Computed values

Compound, Space group, Theory, Remark, Result, measured
V2O5, Cm, r2SCAN+U+rVV10, -, volume 11.2 Å³ per atom, V2O5 (Pmmn): volume = 12.65 Å³/atom (diffraction)
Mn5Si16V3, "P2_1/m, no. 11", r2SCAN meta-GGA, the magnetic order is undecided, largest atomic moment 1.30 μB; magnetisation 0.08 T; size of the spin polarisation at Fermi level 74 %; lead of parallel spins over the best other order 3 meV per magnetic atom, -